{"formula": "NiCoW8", "sg": "#83", "case": "1/1 SL", "xc": "DFT-PBEsol", "density of states within about 0.4 eV of the Fermi level [states/eV per atom]": 0.951, "spin polarisation near the Fermi level [%]": -6.32, "largest spin moment on one atom [μB]": 1.216}
{"formula": "BiMgBaH", "sg": "#129", "xc": "GLLB-SC", "hole mass (harmonic mean over directions) [m_e]": 0.362}
{"formula": "CsCl-type RhIn", "sg": "Pm-3m", "xc": "RPA@r2SCAN", "energy of formation [eV/atom]": -0.51}
{"formula": "B19 IrW", "sg": "#51", "xc": "AM05", "volume [Å³/atom]": 14.5, "experimental value": "volume = 14.78 Å³/atom (diffraction)"}
{"formula": "Rh6FeIr", "sg": "P-6m2", "case": "1 + 1 superlattice", "xc": "TM", "remark": "doubtful: it includes the strain energy of another functional's geometry", "energy of formation [eV/atom]": -0.01}
{"formula": "PbIr3Ca2", "sg": "#166", "xc": "MACE-MPA-0 (machine-learned potential)", "energy of formation [eV/atom]": -0.28}
{"formula": "Ni3Ir2", "sg": "#139", "xc": "MGGAC", "density of states within about 0.4 eV of the Fermi level [states/eV per atom]": 1.350}
{"formula": "SrCaGe2N2", "sg": "P4mm", "case": "1 + 1 superlattice", "xc": "DFT (LDA)", "volume [Å³/atom]": 16.4}
{"formula": "AlZn2La4", "sg": "#166", "xc": "DFT-HSE06", "energy of formation [eV/atom]": -0.25}
{"formula": "Nb2TaSi2", "sg": "#127", "xc": "PBEsol+DMFT", "largest lasting moment of a d shell in the paramagnet [μB]": 0.082, "largest instantaneous moment of a d shell [μB]": 1.704, "mass enhancement of the quasiparticles": 1.046}
{"formula": "ordered Zr4CuAs0.5P0.5", "sg": "#83", "case": "2/2 SL", "xc": "DFT-r2SCAN", "density of states within about 0.4 eV of the Fermi level [states/eV per atom]": 0.832}
{"formula": "Zn2Ru2Cr", "sg": "#139", "xc": "MACE-MPA-0 (machine-learned potential)", "bulk modulus [GPa]": 161}